InTe, free-standing 2D crystal | HSE03 | ionization energy: 5.73 eV
Ga6PAs5 (Cm), (010) surface, 18.2 Å film | LDA | ionization energy: 4.96 eV
wurtzite MgTe, (11-20)-oriented surface, t_film = 6.8 Å | LDA | ionization energy: 5.92 eV
AlAuSe2 (Pmn2_1), free-standing 2D crystal, thickness of 2 layers | LDA | ionization energy: 5.00 eV
Ge, (111)-oriented surface, H-capped slab of thickness 9.8 Å | GGA-PBEsol | ionization energy: 4.44 eV
Al6SSe3Te2, As(Se) center (site 2 of 2) in a sheet, 1/9 substitution | GGA-PBE (remark: doubtful) | ionization energy: 5.28 eV
SSeSn (P6_3mc), free-standing 2D crystal, thickness 1 layer | PBE+D3(BJ) (remark: doubtful) | ionization energy: 6.28 eV
Ge4Si (C2/m), (100)-oriented surface, H-capped slab of thickness 17.2 Å | vdW-DF | ionization energy: 4.60 eV
MgO2Zn (R3m), (11-20)-oriented surface, t_film = 6.5 Å | LDA | ionization energy: 5.89 eV
MgZnCl4, Cu substituting for Zn in a sheet, 16.7% Cu | GGA-PBE | ionization energy: 7.03 eV
matlockite-type BaFCl (P4/nmm), (100) surface, 4.4 Å film | vdW-DF-cx | ionization energy: 7.26 eV
GeSi2 (C2/m), (010)-oriented surface, H-capped slab of thickness 7.8 Å | GGA-PBEsol | ionization energy: 4.62 eV
chalcopyrite AlCuS2 (I-42d), (110)-oriented surface, t_film = 3.8 Å | PBE+D3 | ionization energy: 5.91 eV
LaO8Si2Ta (I-4m2), (100)-oriented surface, t_film = 10.3 Å | r²SCAN | ionization energy: 7.17 eV
zinc-blende BN, (110)-oriented surface, t_film = 7.7 Å | GGA-PBEsol | ionization energy: 6.62 eV
In4SSeTe2 (Pm), free-standing 2D crystal, thickness of 2 layers | PBE+D3(BJ) | ionization energy: 5.33 eV
BaNCSCl (P21/m), (010) surface, 7.0 Å film | r²SCAN | ionization energy: 5.64 eV
α-SeSn (Pnma), free-standing 2D crystal, thickness 1 layer | rVV10 | ionization energy: 4.53 eV; vs observed: SeSn (orthorhombic (GeS-type, Pnma)): ionisation energy 4.92 eV ((100) face, XPS secondary cut-off)
ε-MoO3, free-standing 2D crystal, thickness of 2 layers | rev-vdW-DF2 | ionization energy: 8.67 eV; vs observed: MoO3 (Pnma): ionisation energy 9.5 eV
Ca3S2Se (P-6m2), (11-20) surface, 8.0 Å film | r2SCAN+rVV10 | ionization energy: 4.85 eV
rock-salt AgCl (Fm-3m), (110) surface, 21.2 Å film | GGA-PBEsol | ionization energy: 5.45 eV; vs observed: AgCl (Fm-3m): ionisation energy 7.55 eV (UPS)
Ga4SSeTe2 (Cm), free-standing 2D crystal, thickness of 2 layers | HSE06@PBE (remark: doubtful) | ionization energy: 5.62 eV
BaSSe (Cc), (010)-oriented surface, t_film = 4.9 Å | GGA-PBE | ionization energy: 5.25 eV
Hf2SSe2Te, sheet | HSEsol | ionization energy: 5.49 eV
GaInSe2 (P3m1), free-standing 2D crystal, thickness 1 layer | r2SCAN+D3(BJ) (remark: doubtful) | ionization energy: 6.30 eV
wurtzite MgO (P6_3mc), (11-20)-oriented surface, t_film = 9.9 Å | LDA | ionization energy: 5.84 eV; vs observed: MgO (Fm-3m): ionisation energy 6.7 eV (MIES)
ZrSnS4 (P2/m), sheet, 3 layers | PBE+D3(BJ) | ionization energy: 6.54 eV
O5Ta2 (Cmmm), (010)-oriented surface, t_film = 19.5 Å | GGA-PBEsol | ionization energy: 5.64 eV
AgCu3O2 (Cmce), (110) surface, 8.7 Å film | r2SCAN+D4 | ionization energy: 5.54 eV
Mo2SSe3 (P2/m), free-standing 2D crystal, thickness 1 layer | LAK (remark: doubtful) | ionization energy: 5.42 eV
vacancy-ordered double perovskite I6PtRb2, (111)-oriented surface, t_film = 6.4 Å | r²SCAN | ionization energy: 5.77 eV
AlAs5Ga4 (Imm2), (100)-oriented surface, t_film = 8.1 Å | r²SCAN | ionization energy: 5.30 eV